DFT results

We ran GGA-PBEsol on ZrSiSe (space group P4/nmm) and found that its incompressibility is 108 GPa. Measurements on it find a bulk modulus of 80 GPa (tetragonal P4/nmm, 298 K, Birch-Murnaghan fit, B0' = 16, high-pressure synchrotron XRD). When Ag2Bi2S3Se (space group C2) (lattice parameters set to Ag2Tl2S3Se values) is calculated with GGA-PBEsol, the frequency of the lowest Γ-point optical mode (negative values denote imaginary frequencies) is -38.03 cm^-1. When SrPbTi2O6 (space group Pmm2) is calculated with r²SCAN (remark: doubtful), the hole effective mass (harmonic mean over directions) is 1.051 mₑ. We ran HSE on CoAg2Cu (space group P4/mmm) and found that its frequency of the lowest Γ-point optical mode (negative values denote imaginary frequencies) is 77.75 cm^-1. We ran PET-OMat-S (machine-learned potential) on Al5P4Sb (space group I-4m2) and found that its E_form is -0.49 eV per atom. When HgCd4S2Te3 (space group R3m) is calculated with HISS, the calculated min. direct gap is 0.743 eV. We ran BLYP on L21 TiCo2Al ((001) in-plane biaxial strain of +1.2%) and found that its average DOS within approximately ±0.2 eV of the Fermi level is 0.446 states/eV per atom, its average Fermi velocity is 3.016 10⁵ m/s, its spin polarization ratio near the Fermi energy is 84.61 %, its maximum local spin moment is 0.620 μB, its energy relative to the unstrained structure is 2.836 meV/atom and its mean in-plane stress σ∥ (positive = tensile) is 3.034 GPa. As measured, unstrained TiCo2Al (Fm-3m) has an ordered moment of 0.35 μB (for Co). When ScZn2SbO6 (space group R3) is calculated with GGA-PBEsol, the incompressibility is 182 GPa. We ran HSE on Mg2Sn2Se3Te (space group Cm) (lattice parameters set to Mg2Pb2Se3Te values) and found that its calculated E_gap is 0.91 eV. When CaAu2As2 (space group I4/mmm) is calculated with r²SCAN, the average DOS within approximately ±0.2 eV of the Fermi level is 0.306 states/eV per atom, the ħω_p (directional average) is 4.180 eV, the intraband plasma energy for polarisation parallel to the basal plane is 3.377 eV, the bare c-axis plasma frequency ωp,c is 5.440 eV, the ⟨ρλ⟩ (orientational average) is 20.19 10⁻¹⁶ Ω m² and the basal-plane resistivity scaling figure of merit (ρ0λ) is 29.34 10⁻¹⁶ Ω m². When Pt3In4 (space group R-3m) is calculated with DFT-LDA (remark: doubtful: it includes the strain energy of another functional's geometry), the E_form is -0.44 eV per atom. We ran MACE-MPA-0 (machine-learned potential) on GaGe2Sb (space group I-42d) and found that its E_form is 0.05 eV per atom. We ran rev-vdW-DF2 on BaAl2Te4 (space group I422) and found that its cell volume per atom is 35.7 Å³/atom. Experiment gives BaAl2Te4 (P4/nbm) a volume of 34.77 Å³/atom (diffraction). When BaZn2Ge2 (space group Fmmm) is calculated with SCAN (remark: doubtful: it includes the strain energy of another functional's geometry), the E_form is -0.43 eV per atom. When Sc3Sb2Se (space group Immm) is calculated with optB88-vdW, the E_form is -1.26 eV per atom. When BaAlBO3F2 (space group P63/m) is calculated with GGA-PBEsol (remark: doubtful), the phonon thermal conductivity perpendicular to the c-axis at room temperature is 2.432 W/(m·K). When Al2PAs (space group Pmc21) is calculated with PET-MAD-S 1.6 (machine-learned potential), the cell volume per atom is 21.7 Å³/atom. We ran PET-OMat-S (machine-learned potential) on CoAu2CuSn2 (space group Immm) (remark: not the ground state) and found that its cell volume per atom is 18.2 Å³/atom. We ran GGA-PBEsol on Sr3CaSe8 (space group P2) and found that its incompressibility is 42 GPa. When Ca3La3Al2GaSi3 (space group C2) is calculated with GGA-PBEsol, the cell volume per atom is 25.6 Å³/atom. When Ta2Cu2Si2AsP (space group P4mm) is calculated with HSE, the cell volume per atom is 14.5 Å³/atom. When HfTeH2 (space group R3m) is calculated with vdW-DF-cx, the single-crystal elastic constant C33 is 213.7 GPa, the single-crystal elastic constant C44 is 40.50 GPa, the Hill-averaged Poisson ratio is 0.241, the polycrystalline P-wave velocity is 4.372 km/s, the shear sound speed (polycrystalline) is 2.554 km/s and the elastic-constant Debye temperature TD is 353.0 K. When HfAl2 (space group P6/mmm) is calculated with vdW-DF3-opt2, the cell volume per atom is 17.4 Å³/atom. We ran HSE on BePb4SSe4 (space group R3m) and found that its me* is 0.73 mₑ. We ran r2SCAN-L on CsRb3S2 (space group P-4m2) and found that its cell volume per atom is 39.9 Å³/atom. We ran DFT-LDA on Ti4CuAl3 (space group P4/mmm) and found that its average DOS within approximately ±0.2 eV of the Fermi level is 0.834 states/eV per atom. We ran PET-MAD-S 1.6 (machine-learned potential) on ZnHg4Te5 (space group R3m) and found that its E_form is -0.28 eV per atom. When Ag2Zn2AlGaS6 (space group P1) is calculated with r²SCAN, the me* is 0.21 mₑ. When MgZrTiO5 (space group Cmc21) (under 2 GPa pressure) is calculated with GGA-PBEsol, the cell volume per atom is 12.2 Å³/atom. We ran r²SCAN on SnNb2O6 (space group C2/c) (-1.5% biaxial strain in the (001) plane) and found that its distance from tin to the furthest atom in its first coordination sphere is 2.379 Å and its out-of-plane strain ε⊥ for the (001) orientation is 1.201 %. When Ir5Pt3 (space group P4/mmm) is calculated with r²SCAN, the lattice parameter a is 2.741 Å, the lattice parameter c is 15.57 Å, the mass per unit volume is 21.95 g/cm^3, the average nearest-neighbor distance is 2.700 Å, the shortest Ir nearest-neighbour distance is 2.660 Å and the distance from iridium to the furthest atom in its first coordination sphere is 2.795 Å. We ran PET-OMat-S (machine-learned potential) on Ni5Ag (space group P4/mmm) (lattice parameters set to Pd5Ag values) (remark: doubtful: a control may not isolate what it is meant to, or may not be quite as described; without LO-TO splitting) and found that its top zone-centre optical mode is 193 cm^-1.